{"formula": "Mg5Rh4Ga2", "sg": "P-1", "case": "(001) surface, 7.5 Å film", "xc": "LDA", "electron work function [eV]": 3.57}
{"formula": "LaMn2Rh3", "sg": "P6/mmm", "case": "neutral La-on-Mn antisite, 36-atom cell, from the pure elements", "xc": "r2SCAN+rVV10", "energy of formation [eV]": 0.53}
{"formula": "ZrFe6Ge6(10-11)", "sg": "P6/mmm", "case": "d_slab = 3.8 Å", "xc": "r²SCAN", "remark": "not the ground state", "electronic density of states near the Fermi level (within about 0.2 eV) [states/eV per atom]": 0.531, "spin polarization near the Fermi level [%]": -12.53, "maximum spin magnetic moment on a single atom [μB]": 3.020}
{"formula": "CrCu3Se4", "sg": "P-43m", "case": "substitutional Fe impurity at the Cr site, substituted fraction x = 1/4", "xc": "PBEsol+DMFT", "maximum long-time d-shell magnetic moment in the paramagnetic phase [μB]": 2.677, "instantaneous d-shell moment (maximum over sites) [μB]": 2.909}
{"formula": "Ba2Sc2Cu2TeSe5", "sg": "Amm2", "xc": "GGA-PBEsol", "me* [mₑ]": 0.71}
{"formula": "wolframite-type ScTaO4", "case": "substitutional Ni impurity at the Ta site, substituted fraction x = 1/4", "xc": "r²SCAN", "lattice parameter along the a axis [Å]": 4.772, "lattice constant b [Å]": 5.590, "lattice parameter c [Å]": 5.084, "average distance from the dopant site to its 6 nearest neighbors [Å]": 1.880, "lattice volume change on a per-atom basis [%]": -3.027}
{"formula": "Mg2InN(11-20)", "sg": "R-3m", "case": "d_slab = 6.4 Å", "xc": "optB88-vdW", "remark": "doubtful: it includes the strain energy of another functional's geometry", "surface energy σ [J/m²]": 1.27}
{"formula": "Ba2MgP2", "sg": "Ibam", "xc": "r²SCAN", "lattice parameter along the a axis [Å]": 7.061, "lattice constant b [Å]": 13.13, "lattice parameter c [Å]": 6.491}
{"formula": "ordered HgS0.75Se0.25", "sg": "P3m1", "case": "substitutional Sb impurity at the Se site (site 2 of 2), substituted fraction x = 1/6", "xc": "r²SCAN", "remark": "doubtful: the moment doesn't fit the electron count, so bands are partly filled on this k-mesh", "calculated gap between the highest occupied and lowest unoccupied levels [eV]": 0.000}
{"formula": "rock-salt SnSe", "sg": "Fm-3m", "case": "substitutional Mn impurity at the Sn site, substituted fraction x = 1/16", "xc": "N12", "remark": "doubtful", "ΔE_sub [eV]": 0.98}
{"formula": "YRhGa(010)", "sg": "Pnma", "case": "d_slab = 8.5 Å", "xc": "HISS", "electronic density of states near the Fermi level (within about 0.2 eV) [states/eV per atom]": 0.542}
{"formula": "Ag2CuAlSe4", "sg": "I-4", "case": "substitutional Mg impurity at the Cu site, substituted fraction x = 1/4", "xc": "r²SCAN", "ΔE_sub [eV]": -2.49}
{"formula": "Sc5AuAl4", "sg": "P4/mmm", "xc": "LDA", "remark": "doubtful: it includes the strain energy of another functional's geometry", "E_form [eV/atom]": -0.54}
{"formula": "Rb2ThPbS4", "sg": "P2/m", "xc": "HSE", "remark": "doubtful: it includes the strain energy of another functional's geometry", "E_form [eV/atom]": -1.54}
{"formula": "Hf5CoZn4(110)", "sg": "P4/mmm", "case": "d_slab = 6.8 Å", "xc": "v2-sregTM", "electronic density of states near the Fermi level (within about 0.2 eV) [states/eV per atom]": 0.952}
{"formula": "HfPdSb", "sg": "P-62m", "xc": "GGA-PBEsol", "electronic density of states near the Fermi level (within about 0.4 eV) [states/eV per atom]": 0.607}
{"formula": "Na2NiGaF7", "sg": "Imma", "case": "Cd substituting for Na (site 1 of 2), 1 in 8", "xc": "r²SCAN", "remark": "not the ground state", "ΔE_sub [eV]": 4.00}
{"formula": "TaSn3S4Se4", "sg": "P2/m", "case": "substitutional Te impurity at the S site (next to 2 Sn and 1 Ta), substituted fraction x = 1/8", "xc": "HSE06+D3(BJ)", "ΔE_sub [eV]": 1.02}
{"formula": "rock-salt CdO", "case": "substitutional As impurity at the O site, doped with 3.7% arsenic", "xc": "HSE", "electronic density of states near the Fermi level (within about 0.4 eV) [states/eV per atom]": 0.118}
{"formula": "Ba2SrCaS4", "sg": "P2/m", "xc": "PET-MAD-S 1.6 (machine-learned potential)", "atomic volume [Å^3/atom]": 29.1}
{"formula": "ordered MoSe1.5Te0.5", "sg": "Pm", "case": "nanosheet, 1L", "xc": "LDA", "remark": "doubtful", "ionization potential (IP) [eV]": 5.22}
{"formula": "bixbyite In2O3", "xc": "vdW-DF2", "remark": "doubtful: it includes the strain energy of another functional's geometry", "E_form [eV/atom]": -1.60, "experimental value": "formation enthalpy = -925.8 kJ/mol (298 K, Kubaschewski thermochemical tables)"}
{"formula": "HPbSeBr", "sg": "C2/m", "case": "I substituting for Br, 1 in 6", "xc": "r2SCAN+rVV10", "lattice parameter along the a axis [Å]": 11.68, "lattice constant b [Å]": 4.359, "lattice parameter c [Å]": 9.115, "average distance from the dopant site to its 3 nearest neighbors [Å]": 3.113, "lattice volume change on a per-atom basis [%]": 1.590}
{"formula": "Ti5CN4(110)", "sg": "I4/mmm", "case": "d_slab = 8.4 Å", "xc": "PET-MAD-S 1.6 (machine-learned potential)", "surface energy σ [J/m²]": 1.44}